[HSE06 hybrid DFT] Na4P2S6 (C2/m): calculated band gap = 3.85 eV
[r2SCAN+rVV10] BaSrH3Cl (P3m1): calculated band gap = 2.40 eV
[GGA-PBE] CoSiP (Pmn21): calculated band gap = 0.00 eV
[G0W0 with spin-orbit coupling] CsLi3Hg2S4 (P3m1): calculated band gap = 2.07 eV
[HSE06 hybrid DFT] Cs2O (Pnnm): calculated band gap = 2.36 eV; vs measured: Cs2O (R-3m): band gap = 2.0 eV
[HSE06 hybrid DFT] Cu2BeSiTe4 (I-42m): calculated band gap = 0.82 eV
[r2SCAN+rVV10] Pb8Te7I2 (C2/m): calculated band gap = 1.18 eV
[PBE0] π-LuBO3: calculated band gap = 8.12 eV
[HSE06 hybrid DFT] LuHfHO3 (R3m): calculated band gap = 5.43 eV
[r2SCAN meta-GGA] Lu3Pt5Al6 (Immm): calculated band gap = 0.00 eV
[r2SCAN meta-GGA] Na2CoO3 (Cmme): calculated band gap = 1.26 eV
[r2SCAN meta-GGA] LiCaAl4 (F-43m): calculated band gap = 0.00 eV
[GGA-PBE] BaNb7O9 (P4/mmm): calculated band gap = 0.00 eV
[GW (G0W0 from r2SCAN)] Li2SnN2 (P-3m1), start: r²SCAN: calculated band gap = 3.42 eV
[DD-RSH-CAM with spin-orbit coupling] NaInTe2 (I-42d): calculated band gap = 2.48 eV
[HSE06 hybrid DFT] ZrGeO4 (I41/amd): calculated band gap = 6.31 eV
[DD-r2SCANH with spin-orbit coupling] HfB2O5 (P4/nbm): calculated band gap = 8.34 eV
[r2SCAN meta-GGA] MgB4 (Imma): calculated band gap = 0.00 eV
[HSE06 hybrid DFT] BaSeF (C2/m): calculated band gap = 2.94 eV
[HSE06 hybrid DFT] PbO (P213): calculated band gap = 3.07 eV; vs measured: PbO (tetragonal alpha-PbO, P4/nmm): band gap = 1.9 eV (optical measurement)
[DD-RSH-CAM] CaAlSiH (P3m1): calculated band gap = 0.86 eV
[HSE06 hybrid DFT] HgMoO4 (I-4): calculated band gap = 3.12 eV
[HSE06 hybrid DFT] alphaII-VO(PO4): calculated band gap = 3.65 eV
[r2SCAN+U+rVV10] MnWBr4 (P1): calculated band gap = 2.64 eV
[HSE06 hybrid DFT] Pb2SnGeTe4 (P4/mmm): calculated band gap = 0.00 eV
[HSE06 hybrid DFT] BiSnO2I (Cmcm): calculated band gap = 1.99 eV
[r2SCAN meta-GGA] KCN (R-3m): calculated band gap = 5.25 eV
[DD-RSH-CAM with spin-orbit coupling] K3Au(N3)2 (P-3m1): calculated band gap = 3.70 eV
[DD-r2SCANH with spin-orbit coupling] Ta3SBr7 (Cm): calculated band gap = 1.98 eV
[HSE06 with spin-orbit coupling] antiperovskite Ca3PbO: calculated band gap = 0.00 eV
[HSE06 hybrid DFT] TiGeTe2Se (Pnma): calculated band gap = 0.43 eV
[HSE06 hybrid DFT] Ag2SnTe2 (P2/c): calculated band gap = 0.59 eV